Simulation summary

Task: estimate the GLLB-SC result for orthorhombic iron disilicide (-3% biaxial strain in the (010) plane, other dimensions held).
Answer: m_h* (harmonic average over directions) 0.275 mₑ
Experimentally, unstrained FeSi2 (Cmce) has a hole mass of 0.9 m_e (multi-band fit to Udono's measured conductivity).

Task: estimate the SevenNet-l3i5 (machine-learned potential) result for CoNi3Si4 [Pmc21] (-3% biaxial strain in the (001) plane).
Answer: cell volume per atom 11.8 Å3/atom

Task: estimate the HSE12 result for Pb3HgTe4 [R-3m].
Answer: computed minimum direct band gap 1.200 eV

Q: What does HSE06+D3(BJ) give for Ta2WNbSe8 [P-6m2]?
A: The electronic density of states near the Fermi level (within about 0.4 eV) is 0.406 states/eV per atom.

Q: What does PBEsol give for MnCd2Bi3S6 [C2/m] (on the lattice of MnCo2Bi3S6)?
A: The net magnetic moment μ is 0.24 μ_B/atom.

Q: What does WC give for Li2PtIn [F-43m]?
A: The electronic density of states near the Fermi level (within about 0.2 eV) is 0.353 states/eV per atom and the Fermi-surface average of v_F is 8.777 10⁵ m/s.

Q: What does rVV10 give for C5H8NO3PS [P21/c] (at 3 GPa)?
A: The computed E_g is 2.39 eV.

Q: What does HSEsol give for VSn4Te10 [P-3m1]?
A: The net magnetic moment μ is 0.16 μ_B/atom.

Q: What does mBJ give for Mg3N2 [P-3m1]?
A: The m_h* (harmonic average over directions) is 0.614 mₑ.

Q: What does revTPSS give for NbMoIr6 [P-6m2] (+0.8% uniaxial strain along [1-100])?
A: The computed E_g is 0.00 eV.

Q: What does r2SCAN give for ZrNiGe4 [P4/mmm]?
A: The a-axis length is 3.818 Å, the unit cell dimension c is 7.281 Å, the mass density is 6.891 g cm⁻³, the average nearest-neighbor distance is 2.516 Å, the shortest Ge–X distance (X in the first shell) is 2.451 Å and the d_max from Ge to its first coordination shell is 3.074 Å.

Q: What does r2SCAN give for Sc5AgS8 [F-43m] (-0.5% biaxial strain in the (111) plane)?
A: The total energy per atom referenced to zero strain is 0.454 meV atom⁻¹ and the mean in-plane stress (negative in compression) is -0.588 GPa.

Task: estimate the MACE-MPA-0 (machine-learned potential) result for Cu4CdSi2S7 [C2].
Answer: lowest zone-center optical phonon frequency (negative if imaginary) 60.68 1/cm

Task: estimate the PBEsol result for In5AlP3Sb3 [P3m1].
Answer: formation enthalpy -0.11 eV atom⁻¹

Task: estimate the r2SCAN+D3(BJ) result for GeH3BCl5PSn [P21/m] (at 1 GPa).
Answer: cell volume per atom 23.4 Å3/atom

Task: estimate the PBEsol result for MnSnCl6 [P312] (remark: not the ground state; doubtful).
Answer: electron effective mass m* 0.63 mₑ